Calculated properties

## bilayer Ruddlesden–Popper La3Ni2O7 [Cmcm]
r2SCAN+U results
bare Drude plasma energy: 1.87 eV
lowest principal unscreened plasma frequency: 0.31 eV
lowest bulk plasmon energy: 1.26 eV
width of the transparent window on the high-energy side of the plasmon: 0.00 eV
α_s (opaque sample): 81 %
luminous transmittance of a 10 nm thick film: 87 %
expt.: plasma energy = 0.478 eV (in the basal plane, 150 K, ab-plane reflectivity)

## Sc2Zn2Ga3 [Cmcm]
r2SCAN meta-GGA results
shortest Ga–Ga distance: 2.37 angstrom
nearest-neighbour bond length d(Zn–Ga): 2.43 angstrom
nearest-neighbour bond length d(Sc–Ga): 2.90 angstrom

## Ba2BiFeO6 [Fm-3m]
HSE06 hybrid DFT results
highest Fe on-site moment magnitude within atom-centered spheres: 3.99 μ_B

## Sr4RhAu [P4/mmm]
r2SCAN meta-GGA results
ρλ figure of merit along the worst transport axis: 84.3 ×10⁻¹⁶ Ω m²